| Compound | Space group | measured | Theory | Formation energy [eV/atom] |
|---|---|---|---|---|
| thiogallate-type CdAl2S4 | - | - | r²SCAN | -1.16 |
| Sr3Si2P4 | C2/c, No. 15 | - | r2SCAN+rVV10 | -1.04 |
| elpasolite Cs2NaBiF6 | - | - | r²SCAN | -2.86 |
| Ag6TiF12 | R-3, No. 148 | - | r²SCAN | -1.89 |
| CuScSe2 | C2/m, No. 12 | - | r²SCAN | -1.29 |
| MgZn2Te3 | Cc, No. 9 | - | r2SCAN+rVV10 | -0.68 |
| monazite-type CaSeO4 | - | CaSeO4 (phase not stated): formation enthalpy -1112.1 kJ/mol (powder, 298 K, solution calorimetry) | r²SCAN | -1.81 |
| Ag2Se | Pnma | Ag2Se (P212121): formation enthalpy -43 kJ/mol (298 K, thermochemical tables) | r²SCAN | -0.12 |
| Cr2C | Pnnm, No. 58 | - | r²SCAN | 0.01 |
| K2CeCl6 | C2/m, No. 12 | - | r2SCAN+rVV10 | -2.33 |
| LaScTeO6 | P-31c | - | r²SCAN | -2.71 |
| NaTa3N5 | Cmcm, No. 63 | - | r²SCAN | -1.17 |
| LuAlO3 | R-3c | - | r²SCAN | -3.55 |
| GdOCl | P4/nmm, No. 129 | formation enthalpy -983.7 kJ/mol (tetragonal, 298 K) | r²SCAN | -3.38 |
| BaCeN2 | P6_3/mmc, No. 194 | - | r²SCAN | -1.28 |
| TlCaCo2Cl8 | P-1, No. 2 | - | r2SCAN+U+rVV10 | -1.33 |
| Cs2VS3 | Cmcm, No. 63 | - | r2SCAN+rVV10 | -1.41 |
| InS | P6_3/mmc, No. 194 | InS (Pnnm): formation enthalpy -138.1 kJ/mol (298.15 K) | r2SCAN+rVV10 | -0.69 |
| BiCrTeO6 | P-31c | - | r2SCAN+U | -1.65 |
| Mn3Ni2 | P4/mmm, No. 123 | - | r²SCAN | -0.24 |
| Ti2Rh | I4/mmm, No. 139 | - | r²SCAN | -0.67 |
| PdB2S4O16 | P-1, No. 2 | - | r2SCAN+rVV10 | -1.50 |
| Ac2O3 | P-3m1, No. 164 | - | r²SCAN | -3.60 |
| ZnGa2SeS3 | P1, No. 1 | - | r²SCAN | -0.86 |
| YbZnSn | P6_3mc, No. 186 | - | r²SCAN | -0.61 |
| Pb2AuI7 | P-1, No. 2 | - | r2SCAN+rVV10 | -0.46 |
| CaCu4As2 | R-3m, No. 166 | - | r²SCAN | -0.41 |
| CaInMoF6 | P-31c, No. 163 | - | r2SCAN+U | -2.99 |
| LaP7 | P2_1/c, No. 14 | - | r²SCAN | -0.53 |
| ZnTiN2 | I-42d | - | r²SCAN | -1.05 |
| YInV2O8 | I-4m2, No. 119 | - | r²SCAN | -2.74 |
| Na5OsO6 | C2/m | - | r²SCAN | -1.62 |